DFT results

Measurements on AlN (P63mc) find a volume of 10.43 Å³/atom (diffraction).
Q: What does PBEsol give for cubic aluminum nitride (F-43m, #216)?
A: The atomic volume is 10.5 Å³/atom.

Task: estimate the LAK result for YPd2Si2 (I4/mmm, #139).
Answer: density of states N(E) averaged over approximately EF ± 0.2 eV 0.472 states/eV per atom

Experiment gives InTe (Fm-3m) at ambient pressure a volume of 29.22 Å³/atom (diffraction).
Q: What does LDA give for indium monotelluride (Fm-3m, #225) (at 1.5 gigapascals)?
A: The atomic volume is 27.4 Å³/atom.

Q: What does HSE06@PBE give for Al2BAs3 (P3m1, #156) ([1-100]–[0001] shear strain: +3.6%)?
A: The theoretical min. direct gap is 1.119 eV.